{"compound": "ordered Mg0.5Zn0.5O", "space_group": "Pc", "method": "PBEsol", "lattice constant a [Å]": 6.079, "lattice constant b [Å]": 5.653, "lattice constant c [Å]": 6.121, "density [g/cm³]": 4.262, "mean distance to the nearest neighbour [Å]": 1.967, "β of the conventional cell [°]": 115.6}
{"compound": "Hf2Ni2Al", "space_group": "P4/mbm", "system": "under biaxial strain of +1.6% in the (001) plane", "method": "PBE", "lattice constant a [Å]": 7.095, "lattice constant c [Å]": 3.241, "density [g/cm³]": 10.21, "mean distance to the nearest neighbour [Å]": 2.619, "shortest distance from Hf to its first shell of neighbours [Å]": 2.602, "longest distance from Hf to its first shell of neighbours [Å]": 2.676}
{"compound": "AuBSe2", "space_group": "P3m1", "method": "PBE+D3(BJ)", "lattice constant a [Å]": 3.061, "lattice constant c [Å]": 9.374, "density [g/cm³]": 7.983, "mean distance to the nearest neighbour [Å]": 2.264, "shortest distance from B to its first shell of neighbours [Å]": 1.985, "longest distance from B to its first shell of neighbours [Å]": 2.024}
{"compound": "LaYAl2O6", "space_group": "R32", "system": "+2.4% uniaxial strain along [0001]", "method": "PBEsol", "lattice constant a [Å]": 5.298, "lattice constant c [Å]": 13.18, "density [g/cm³]": 5.872, "mean distance to the nearest neighbour [Å]": 1.992, "shortest distance from La to its first shell of neighbours [Å]": 2.389, "longest distance from La to its first shell of neighbours [Å]": 2.389}
{"compound": "shandite-type Co3Sn2S2", "system": "FM state", "method": "PBEsol", "lattice constant a [Å]": 5.290, "lattice constant c [Å]": 12.98, "density [g/cm³]": 7.574, "mean distance to the nearest neighbour [Å]": 2.282, "experimental value": "Co3Sn2S2 (R-3m): a = 5.366, c = 13.173 Å (powder X-ray diffraction); Co3Sn2S2 (rhombohedral, R-3m): density = 7.29 g/cm³ (123 K, calculated from X-ray cell)"}
{"compound": "WMoO6", "space_group": "P4/mmm", "system": "at 10 GPa", "method": "PBE", "lattice constant a [Å]": 3.768, "lattice constant c [Å]": 7.535, "density [g/cm³]": 5.832, "mean distance to the nearest neighbour [Å]": 1.882, "shortest distance from Mo to its first shell of neighbours [Å]": 1.879, "longest distance from Mo to its first shell of neighbours [Å]": 1.884}
{"compound": "GaIn2BAs4", "space_group": "Cm", "system": "P = 4 GPa", "method": "PBE", "lattice constant a [Å]": 14.89, "lattice constant b [Å]": 3.944, "lattice constant c [Å]": 6.844, "density [g/cm³]": 5.632, "mean distance to the nearest neighbour [Å]": 2.310, "mean distance from the As site to its first shell of neighbours [Å]": 2.398}
{"compound": "TiCrN2", "space_group": "P-3m1", "system": "+1% biaxial strain in the (0001) plane", "method": "PBEsol", "lattice constant a [Å]": 2.985, "lattice constant c [Å]": 14.00, "density [g/cm³]": 5.899, "mean distance to the nearest neighbour [Å]": 2.067, "shortest distance from Ti to its first shell of neighbours [Å]": 2.089, "longest distance from Ti to its first shell of neighbours [Å]": 2.113}
{"compound": "MoReS4", "system": "sheet", "method": "PBEsol", "lattice constant a [Å]": 3.086, "lattice constant b [Å]": 5.459, "mean distance to the nearest neighbour [Å]": 2.378, "height between the outermost atoms [Å]": 3.293}
{"compound": "ordered InSe0.5S0.5", "space_group": "Pmn2_1", "system": "P = 4 GPa", "method": "PBE", "lattice constant a [Å]": 4.032, "lattice constant b [Å]": 4.241, "lattice constant c [Å]": 10.95, "density [g/cm³]": 6.041, "mean distance to the nearest neighbour [Å]": 2.580, "shortest distance from S to its first shell of neighbours [Å]": 2.532}
{"compound": "rutile TiO2", "space_group": "P42/mnm", "method": "PBE", "lattice constant a [Å]": 4.646, "lattice constant c [Å]": 2.965, "density [g/cm³]": 4.144, "mean distance to the nearest neighbour [Å]": 1.959, "shortest distance from Ti to its first shell of neighbours [Å]": 1.959, "longest distance from Ti to its first shell of neighbours [Å]": 2.005, "experimental value": "a = 4.59, c = 2.96 Å (powder, X-ray diffraction), density = 4260 kg/m³ (rutile, 298 K)"}
{"compound": "GeBiSb3Te7", "space_group": "P3m1", "method": "rev-vdW-DF2", "lattice constant a [Å]": 4.325, "lattice constant c [Å]": 23.73, "density [g/cm³]": 6.651, "mean distance to the nearest neighbour [Å]": 3.044}
{"compound": "Na2CdSnSe4", "space_group": "C2/m", "system": "-1.5% biaxial strain in the (010) plane", "method": "PBEsol", "lattice constant a [Å]": 13.84, "lattice constant b [Å]": 4.008, "lattice constant c [Å]": 6.807, "density [g/cm³]": 5.296, "mean distance to the nearest neighbour [Å]": 2.759, "shortest distance from Se to its first shell of neighbours [Å]": 2.651}
{"compound": "ordered Mn2Ga0.5Al0.5B2", "space_group": "Cmmm", "method": "PBEsol", "lattice constant a [Å]": 2.881, "lattice constant b [Å]": 11.09, "lattice constant c [Å]": 5.618, "density [g/cm³]": 6.656, "mean distance to the nearest neighbour [Å]": 1.998, "shortest distance from Mn to its first shell of neighbours [Å]": 2.115}
{"compound": "MgHfZr2", "space_group": "Pmm2", "system": "at 8 GPa", "method": "PBEsol", "lattice constant a [Å]": 2.983, "lattice constant b [Å]": 5.038, "lattice constant c [Å]": 5.356, "density [g/cm³]": 7.947, "mean distance to the nearest neighbour [Å]": 2.983, "shortest distance from Zr to its first shell of neighbours [Å]": 2.983}
{"compound": "LaGaO3", "space_group": "Imma", "system": "under biaxial strain of -1.6% in the (010) plane", "method": "PBEsol", "lattice constant a [Å]": 5.382, "lattice constant b [Å]": 7.863, "lattice constant c [Å]": 5.448, "density [g/cm³]": 7.393, "mean distance to the nearest neighbour [Å]": 2.040, "shortest distance from Ga to its first shell of neighbours [Å]": 1.943, "experimental value": "unstrained LaGaO3 (perovskite, Pnma): density = 7.208 g/cm³ (from unit-cell volume)"}
{"compound": "Pb3Si5C4", "space_group": "P3m1", "system": "P = 8 GPa", "method": "PBEsol", "lattice constant a [Å]": 3.268, "lattice constant c [Å]": 20.37, "density [g/cm³]": 7.139, "mean distance to the nearest neighbour [Å]": 2.031, "shortest distance from C to its first shell of neighbours [Å]": 1.619, "longest distance from C to its first shell of neighbours [Å]": 1.823}
{"compound": "ferroelectric orthorhombic ZrO2", "system": "+1.2% strain applied along the [001] axis", "method": "PBEsol", "lattice constant a [Å]": 5.245, "lattice constant b [Å]": 5.038, "lattice constant c [Å]": 5.134, "density [g/cm³]": 6.032, "mean distance to the nearest neighbour [Å]": 2.069, "shortest distance from O to its first shell of neighbours [Å]": 2.037, "experimental value": "ZrO2 (Pca21): a = 5.26, b = 5.068, c = 5.077 Å (diffraction, on the paper's own axes); unstrained ZrO2 (phase not stated): density = 6.1 g/cm³ (ceramic, hot isostatically pressed)"}
{"compound": "Ge2V2Te5", "space_group": "P-3m1", "method": "rVV10", "lattice constant a [Å]": 4.124, "lattice constant c [Å]": 16.61, "density [g/cm³]": 6.007, "mean distance to the nearest neighbour [Å]": 2.867, "shortest distance from V to its first shell of neighbours [Å]": 2.744, "longest distance from V to its first shell of neighbours [Å]": 2.936}
{"compound": "Mg2GeO2S2", "space_group": "Cm", "system": "under biaxial strain of -1.2% in the (001) plane", "method": "PBEsol", "lattice constant a [Å]": 11.46, "lattice constant b [Å]": 6.621, "lattice constant c [Å]": 5.477, "density [g/cm³]": 3.476, "mean distance to the nearest neighbour [Å]": 2.006, "shortest distance from Mg to its first shell of neighbours [Å]": 2.084}
{"compound": "CoAuGe2", "space_group": "Pmn2_1", "system": "-3% strain applied along the [100] axis", "method": "PBE", "lattice constant a [Å]": 3.531, "lattice constant b [Å]": 5.841, "lattice constant c [Å]": 6.195, "density [g/cm³]": 10.43, "mean distance to the nearest neighbour [Å]": 2.445, "shortest distance from Au to its first shell of neighbours [Å]": 2.491}
{"compound": "NiO", "space_group": "R-3m", "method": "PBEsol", "lattice constant a [Å]": 2.923, "lattice constant c [Å]": 7.091, "density [g/cm³]": 7.093, "mean distance to the nearest neighbour [Å]": 2.060, "experimental value": "a = 4.18 Å (NaCl type, rhombohedrally distorted), density = 6.79 g/cm³ (trigonal, 296 K, X-ray density)"}
{"compound": "RbKS3", "space_group": "Cmc21", "system": "-3% uniaxial strain along [001]", "method": "PBEsol", "lattice constant a [Å]": 7.396, "lattice constant b [Å]": 10.11, "lattice constant c [Å]": 7.252, "density [g/cm³]": 2.705, "mean distance to the nearest neighbour [Å]": 2.529, "shortest distance from K to its first shell of neighbours [Å]": 3.126}
{"compound": "MnGaBO4", "space_group": "Ccc2", "method": "PBE+U", "lattice constant a [Å]": 8.167, "lattice constant b [Å]": 14.98, "lattice constant c [Å]": 5.822}